Task: estimate the r2SCAN+rVV10 result for Sr4PdSe3 (P-6m2, #187).
Answer: ρ_calc 4.78 g/cc, energy above the convex hull of competing phases 74 meV/atom and cohesive energy 4.40 eV atom⁻¹

Task: estimate the r2SCAN+U result for ferric niobate (FeNbO4) (C2/m, #12).
Answer: calculated minimum direct band gap 2.83 eV
Measurements on FeNbO4 (alloy, Pbcn) find a band gap of 2.08 eV (photoelectrochemical spectral response).

Task: estimate the r2SCAN+rVV10 result for strontium metasilicate (SrSiO3) (Cmcm, #63).
Answer: bulk modulus B_0 83 GPa
As measured, SrSiO3 (Pm-3m) has a bulk modulus of 211 GPa (diamond-anvil cell P-V data).

Task: estimate the r2SCAN+rVV10 result for CsNb16Si4Te8Se8 (P4/m, #83).
Answer: rigidity modulus 18 GPa and Young's modulus E 45 GPa

Q: What does r2SCAN+rVV10 give for In7AlAs8 (P21212)?
A: The E_f is -0.39 eV atom⁻¹.

Q: What does r2SCAN+U give for Al3VO6 (R-3, #148)?
A: The rigidity modulus is 119 GPa and the Young's modulus E is 309 GPa.

Task: estimate the r2SCAN result for Sc3ZnC (Pm-3m).
Answer: net spin moment 0.18 μB/atom

Task: estimate the derived from HSE06, and from the study of a defect (r2SCAN, against HSE06's band edges) result for an iron atom occupying a gallium lattice site (Fe_Ga) in Ca2Ga2O5 (Ima2, #46).
Answer: depth of the Fe acceptor level from the nearest band edge 0.58 eV